| compound | space group | system | theory | remark | E_vac − E_CBM [eV] | lab value |
|---|---|---|---|---|---|---|
| Ga2S3 | R-3 | (11-20) surface, 6.2 Å film | PBEsol | doubtful: the cells may differ in a second way, such as a distortion that only some of them made, so their differences needn't come from the stated change | 3.9 | - |
| 3R-tungsten(IV) sulfide | - | 2D sheet, 2 monolayers | PBE+D3(BJ) | doubtful | 3.9 | - |
| zinc-blende indium monophosphide (110) | F-43m, No. 216 | film 16.9 angstroms in thickness | PBE | - | 4.3 | electron affinity 4.38 eV (single crystal, (110) face, photoelectric threshold minus gap) |
| Sn2GeSeTe2 (11-20) | P3m1, No. 156 | film 8.7 angstroms in thickness | HSE06@PBE | - | 3.9 | - |
| BiSbSTe2 | R3m, No. 160 | 2D sheet, 3 monolayers | r2SCAN+rVV10 | doubtful | 5.4 | - |
| hexagonal lutetium sesquioxide (10-11) | - | film 8.1 angstroms in thickness | r2SCAN | - | 1.8 | Lu2O3 (Ia-3): electron affinity 2 eV |
| Hg3ZnSe2Te2 | Cm | (010) surface, 10.9 Å film | WC | - | 4.2 | - |
| Ba3GaN3 | - | slab cut parallel to the (0001) plane, about 8 Å thick, orientation given in the ordered crystal's axes, with indium in place of the outermost gallium | PW91 | - | 2.4 | - |
| ordered ZnS0.8Se0.2 (11-20) | R3m, No. 160 | film 5.7 angstroms in thickness | PBEsol | - | 3.5 | - |
| elemental phosphorus | - | Sb at a substitutional site in a sheet, 3.12% Sb-doped, at an in-plane biaxial strain of +0.8% | HSE06 | doubtful | 3.7 | - |
| MgZnO2 | P-6m2 | (11-20) surface, 3.5 Å film | r2SCAN | - | 3.0 | - |
| monoclinic GaAlO3 (100) | - | film 5.9 angstroms in thickness | LAK | - | 3.5 | - |
| orthorhombic lanthanum orthotantalate (010) | - | film 15.0 angstroms in thickness | PBE | - | 2.8 | - |
| Ga2TeSe | P-3m1 | sheet, 2 layers | LDA | - | 4.0 | - |
| InGaSSe | R3m, No. 160 | 2D sheet, 2 monolayers | PBE | doubtful | 5.0 | - |
| TiGaCl6 | - | 2D sheet | PBE | - | 5.3 | - |
| ordered Ga0.8Al0.2As (11-20) | R3m, No. 160 | film 6.1 angstroms in thickness | r2SCAN | - | 4.8 | - |
| NaO3Br | P213 | (001) surface, 13.3 Å film | PBEsol | - | 2.5 | - |
| moly disulfide | - | 2D sheet | r2SCAN+rVV10 | - | 4.4 | - |
| alpha-copper indium selenide (110) | - | film 10.2 angstroms in thickness | PBE | - | 4.2 | CuInSe2 (I-42d): electron affinity 4.6 eV |
| Ba2Ag2PBi (11-20) | P-6m2, No. 187 | film 4.7 angstroms in thickness | PBEsol | - | 2.8 | - |
| Sn4Se5S3 | Cm | sheet, 2 layers | rVV10 | doubtful | 5.4 | - |
| CdI2-type magnesium diiodide | - | 2D sheet, 1 ML | PBE+D3(BJ) | - | 2.7 | - |
| SnPtS4 | - | sheet | PBEsol | - | 4.7 | - |
| hafnium(IV) selenide | - | Pt-on-Hf substitution in a sheet, on 1 of 12 sublattice sites | PBE | - | 4.9 | - |
| rhombohedral indium(II) selenide | - | 2D sheet, 2 monolayers | r2SCAN+D3(BJ) | - | 4.4 | InSe (layered, R3m): electron affinity 4.45 eV (few layers) |
| ordered Ga0.5Sc0.5N (11-20) | R3m, No. 160 | film 5.0 angstroms in thickness | PBEsol | - | 3.1 | - |
| ordered Sc0.5In0.5N (11-20) | R-3m, No. 166 | film 6.5 angstroms in thickness | B3LYP | - | 3.7 | - |
| ordered Mg0.5Cd0.5Te (11-20) | P3m1, No. 156 | film 4.5 angstroms in thickness | HSE06@PBE | - | 2.9 | - |
| tetragonal zirconium(IV) oxide (100) | - | film 3.6 angstroms in thickness | PBEsol | - | 2.6 | ZrO2 (phase not stated): electron affinity 2.4 eV |
| GeSiN2O (010) | Cc, No. 9 | film 11.4 angstroms in thickness | PBE | - | 4.2 | - |
| Al3BiAsSb | P3m1 | (11-20) surface, 6.4 Å film | HSE06 | - | 4.6 | - |